{"formula": "Cu3Ta", "sg": "P4/mmm", "xc": "BEEF-vdW", "volume [Å³/atom]": 14}
{"formula": "AlGaI6Sn", "sg": "R3", "xc": "rVV10", "volume [Å³/atom]": 40}
{"formula": "D0c AlPt3", "xc": "DFT-r2SCAN", "volume [Å³/atom]": 15}
{"formula": "Al2InP3", "sg": "I-4m2", "case": "+1% biaxial strain parallel to (001)", "xc": "DFT-PBEsol", "volume [Å³/atom]": 22}
{"formula": "ordered Mg0.2Hg0.6Zn0.2Te", "sg": "R3m", "case": "-2.4% [11-20] uniaxial strain", "xc": "DFT-r2SCAN", "volume [Å³/atom]": 33}
{"formula": "As7Ga2In5", "sg": "R3m", "xc": "DFT-r2SCAN", "volume [Å³/atom]": 27}
{"formula": "In2MgO6Ti", "sg": "R3", "xc": "DFT-HSE06", "volume [Å³/atom]": 11}
{"formula": "In2AlGaP3As", "sg": "Cm", "xc": "mBEEF", "volume [Å³/atom]": 24}
{"formula": "AlCaOY2", "sg": "P4/mmm", "xc": "DFT-HSE06", "volume [Å³/atom]": 21}
{"formula": "ordered Mg0.5Hg0.5O", "sg": "R-3m", "case": "+1% [1-100] uniaxial strain", "xc": "DFT-HSE06", "volume [Å³/atom]": 14}
{"formula": "AgAuZnSiTe4", "sg": "I-4", "xc": "OFR2", "volume [Å³/atom]": 29}
{"formula": "HfOPb2S3", "sg": "Immm", "xc": "DFT-r2SCAN", "volume [Å³/atom]": 22}
{"formula": "zinc silicate", "sg": "I-42m", "case": "P = 6 GPa", "xc": "PET-OMat-S+D3(BJ) (machine-learned potential)", "volume [Å³/atom]": 12, "lab value": "Zn2SiO4 (R-3) at ambient pressure: volume 12.52 Å³/atom (diffraction)"}
{"formula": "SSe3Te2Zr3", "sg": "P3m1", "xc": "rev-vdW-DF2", "volume [Å³/atom]": 27}
{"formula": "Al4Ga2N5P", "sg": "P3m1", "case": "+0.75% biaxial strain parallel to (11-20)", "xc": "DFT-r2SCAN", "volume [Å³/atom]": 12}
{"formula": "Cu2GaMg", "sg": "Fm-3m", "xc": "mBEEF", "volume [Å³/atom]": 14}
{"formula": "scandium(III) telluride", "sg": "R-3c", "xc": "OFR2", "volume [Å³/atom]": 30, "lab value": "Sc2Te3 (Fddd): volume 29.41 Å³/atom (298 K, diffraction)"}
{"formula": "ordered Sn0.1Si0.9", "sg": "I-4", "xc": "GFN1-xTB (tight binding)", "volume [Å³/atom]": 23}
{"formula": "CuHfZr2", "sg": "P4/mmm", "case": "+0.8% biaxial strain parallel to (001)", "xc": "PET-OMat-S (machine-learned potential)", "volume [Å³/atom]": 20}
{"formula": "As2AuCu5", "sg": "I4/mmm", "xc": "DFT-r2SCAN", "volume [Å³/atom]": 24}
{"formula": "ordered In0.5Ga0.5P0.25Sb0.75", "sg": "P3m1", "xc": "DFT-HSE06", "volume [Å³/atom]": 30}
{"formula": "Ti3MoC4", "sg": "R-3m", "xc": "SevenNet-0 (machine-learned potential)", "volume [Å³/atom]": 10}
{"formula": "InLiPd2", "sg": "Fm-3m", "xc": "DFT-HSE06", "volume [Å³/atom]": 16}
{"formula": "Hf5C", "sg": "R-3m", "xc": "HSE06+D3(BJ)", "volume [Å³/atom]": 19}
{"formula": "ordered Cs0.25Rb0.75Sr0.5Ca0.5As", "sg": "Fmm2", "case": "P = 0.5 GPa", "xc": "optB88-vdW", "volume [Å³/atom]": 37}
{"formula": "vanadium dioxide", "sg": "Fm-3m", "xc": "DFT (LDA)", "volume [Å³/atom]": 8, "lab value": "VO2 (P21/c): volume 9.84 Å³/atom (diffraction)"}
{"formula": "Bi2ClO4Sm", "sg": "P4/mmm", "xc": "DFT-HSE06", "volume [Å³/atom]": 17, "lab value": "volume 16.90 Å³/atom (diffraction)"}
{"formula": "B4Nb3", "sg": "Immm", "xc": "DFT-HSE06", "volume [Å³/atom]": 10, "lab value": "volume 10.97 Å³/atom (diffraction)"}
{"formula": "2H delafossite copper aluminum oxide", "xc": "HSEsol", "volume [Å³/atom]": 10, "lab value": "volume 9.99 Å³/atom (diffraction)"}
{"formula": "Zr3PtSe8", "sg": "P-3m1", "xc": "r²SCAN+D3(BJ)", "volume [Å³/atom]": 24}
{"formula": "Al2MnV", "sg": "F-43m", "case": "-3% [110] uniaxial strain", "xc": "PET-OMat-S (machine-learned potential)", "volume [Å³/atom]": 13}
{"formula": "Ir6TaW", "sg": "P4/mmm", "xc": "DFT-PBEsol", "volume [Å³/atom]": 14}